First-principles data

- Ga₅AlP₂As₄ (space group #146), ε = +3.6% along [11̄00], all other strain components zero: DFT-PBEsol theoretical band-gap energy 0.50 eV
- CdGa4As4Te (space group R3m): DFT-HSE06 theoretical band-gap energy 0.46 eV
- Ti₃Nb₃Ir₂ (space group #25): DFT-HSE06 theoretical band-gap energy 0.00 eV
- PdNiSn₂ (space group #123): DFT-HSE06 theoretical band-gap energy 0.00 eV
- LaTi5Al4 (space group P4/mmm): HISS theoretical band-gap energy 0.00 eV
- ordered Cd₀.₇₅Hg₀.₂₅SnS (space group #8): DFT-HSE06 theoretical band-gap energy 0.00 eV
- LiHfNO (space group #59), in the unit cell of LiTiNO: DFT-HSE06 theoretical band-gap energy 2.25 eV
- LT-TiPtGe, (110)-plane biaxial strain: -3%: evGW0@r2SCAN theoretical band-gap energy 1.21 eV
- ordered Mg₀.₇₅Cd₀.₂₅O (space group #65): DFT-r2SCAN theoretical band-gap energy 3.05 eV
- TaGa2Al3 (space group P-4m2): DFT-HSE06 theoretical band-gap energy 0.00 eV
- ordered In₀.₈Ga₀.₂As (space group #44), ε = -3% along [100], all other strain components zero: DFT-HSE06 theoretical band-gap energy 0.53 eV [experiment: In0.8Ga0.2As (alloy, zinc blende, F-43m): band gap = 0.51 eV (film, 300 K, photoluminescence)]
- ZrTiO4 (space group C2), +1.5% biaxial strain in the (001) plane: DFT-r2SCAN theoretical band-gap energy 3.10 eV [experiment: unstrained ZrTiO4 (alloy, Pbcn): band gap = 3.65 eV (diffuse reflectance at room temperature)]
- In3AlN3As (space group P3m1): DFT-HSE06 theoretical band-gap energy 0.00 eV
- MnPtCu₂ (space group #139), uniaxial [110] strain of +1.5%: DFT-HSE06 theoretical band-gap energy 0.00 eV
- CaRu₂GeAs (space group #107): DFT-HSE06 theoretical band-gap energy 0.00 eV
- ordered CsCuTe₀.₇₅Se₀.₂₅ (space group #8), uniaxial [100] strain of -3%: GW (G0W0 from PBEsol) theoretical band-gap energy 2.47 eV
- Ta4V2C3 (space group P3m1): DFT-HSE06 theoretical band-gap energy 0.00 eV
- LiSnP (space group #166), in the unit cell of LiSnAs: DFT-HSE06 theoretical band-gap energy 0.20 eV
- MgNb₂O₆ (magnesium niobate) (space group #38): PBEsol+U theoretical band-gap energy 3.45 eV [experiment: MgNb2O6 (Pbcn): optical gap = 4.2 eV (single crystal, 15 K, optical absorption edge)]
- B₇AlN₈ (space group #156): SCAN0 theoretical band-gap energy 5.66 eV
- Mg₃Hg₃Se₄Te₂ (space group #156): AM05 theoretical band-gap energy 0.00 eV
- Sc₄AuGa₃ (space group #123): HSEsol theoretical band-gap energy 0.00 eV
- Ti₂TaLi (space group #123): DFT-HSE06 theoretical band-gap energy 0.00 eV
- MgScAu2Si2 (space group P-6m2): PBEsol+SOC theoretical band-gap energy 0.00 eV